Calculated properties

Crystal  Symmetry  System  Theory  Remark  Result  experiment
KNa3Te2O6  P-3, trigonal  -  DFT (LDA)  -  conduction-band effective mass 1.51 m_0  -
In6TeSSe4  Cm, monoclinic  2D sheet, 1 layer  DFT (LDA)  doubtful: it includes the strain energy of another functional's geometry  formation energy per atom -0.44 eV/atom  -
Zn4Se2STe  Pm, monoclinic  -  DFT-PBEsol  -  polycrystalline P-wave velocity 4.375 km/s; polycrystalline transverse sound velocity 2.313 km/s; Debye temperature (elastic) 271.0 K  -
CaGaGeH  P3m1, trigonal  -  DFT-PBE  -  a-axis lattice constant 4.166 angstrom; unit-cell parameter c 4.811 angstrom  a = 4.151, c = 4.8 Å (diffraction)
Al2TeSe  R3m, rhombohedral  2D sheet, 3 layers  DFT (LDA)  doubtful  EA 4.08 eV  -
Sc4Ir7Si6  Im-3m  -  DFT-r2SCAN  -  DOS within ~0.4 eV of EF 0.394 states/eV per atom  -
AsSbS3  C2/m  neutral Sb vacancy, 30-atom cell  SCAN  doubtful: the moment doesn't fit the electron count, so bands are partly filled on this k-mesh  net spin magnetisation per cell 0.557 Bohr magnetons; maximum local spin moment 0.052 Bohr magnetons  -
InGa2AlSe6  R3, rhombohedral  V(Ga)⁰ center (site 1 of 2), 30-atom cell, from the pure elements  DFT-PBEsol  -  formation energy E_f 3.19 eV  -
HfVO4  P21/m  -  DFT-PBE  -  average bond length from Hf to its 5 closest atoms 2.037 angstrom  -
GaAlN2  P3m1, trigonal  Cu(i)⁰ center, under +2% of biaxial strain in the (0001) plane, 32-atom cell, from the pure elements  DFT-PBE  -  formation energy E_f 5.71 eV  -
CuIn2PS2  I-4m2, tetragonal  (100)-oriented surface, 8.0 Å film  DFT-PBE  -  EA 4.46 eV  -
Mo2SSe2Te  P3m1, trigonal  As(Se) center (site 1 of 2), 1 in 8  r²SCAN+D3(BJ)  -  a-axis lattice constant 3.338 angstrom; unit-cell parameter c 12.84 angstrom; doped-site bond distance d_avg, averaged over the 3 nearest neighbours 2.529 angstrom; relative change in volume per atom -1.079 %  -